Simulation summary

r2SCAN meta-GGA run on CaCu5-type YFe5 in P6/mmm finished: bulk modulus = 119 GPa
r2SCAN meta-GGA run on Ni5Zn3 in Cmmm finished: bulk modulus = 181 GPa
r2SCAN meta-GGA run on calcium zirconium nitride Ca4ZrN4 in P-1, no. 2 finished: bulk modulus = 93 GPa
r2SCAN+rVV10 run on β-Ga2Se3 in Cc finished: bulk modulus = 38 GPa; vs expt.: bulk modulus 51 GPa (powder, high-pressure X-ray diffraction)
r2SCAN+rVV10 run on magnesium zinc sulfide Mg2ZnS3 in Cc, no. 9 finished: bulk modulus = 67 GPa
r2SCAN meta-GGA run on Mn-Al compound Mn2Al3 in P4_132, no. 213 finished: bulk modulus = 85 GPa
r2SCAN meta-GGA run on Ba-Pt-In compound BaPt2In4 in Pnma, no. 62 finished: bulk modulus = 71 GPa
r2SCAN meta-GGA run on dysprosium uranium nitride DyUN2 in R-3m, no. 166 finished: bulk modulus = 181 GPa